First-principles data

Mo2YRbO6 (#123), on the lattice of RbYV2O6 by PBEsol -> density of states at the Fermi energy 0.316 states/eV per atom
FeMnB8 (#10), +2.25% shear strain between [100] and [010] by MACE-MPA-0 (machine-learned potential) -> strain-induced change in total energy 2.301 meV atom⁻¹, τ_shear 4.588 GPa
Mo3WS8 (#44) by GFN1-xTB (tight binding) (remark: doubtful: it relaxed to a cell whose proportions differ from the given one's by over 8%) -> harmonic average of the effective mass of holes over crystal directions 0.952 m₀, Voigt–Reuss–Hill shear modulus 27.93 GPa, polycrystalline Young's modulus (Hill) 71.82 GPa
BiRb6As (#123), at 3 GPa by PBE+D3(BJ) -> average electron effective mass 0.13 m₀
Sc3Ga2AlN6 (Cm), +1.6% biaxial strain in the (100) plane by PBEsol -> average electron effective mass 0.30 m₀
Cs2TiCl6 (Fm-3m) by PBEsol (remark: doubtful) -> average volume per atom 29 Å^3/atom [observed: volume = 29.64 Å³/atom (diffraction)]
In3AlSc2N6 (#12), +3.38% shear strain between [100] and [010] by TASK -> computed energy gap 2.9 eV
α-GeSe by rev-vdW-DF2 -> average volume per atom 24 Å^3/atom [observed: volume = 22.57 Å³/atom (diffraction)]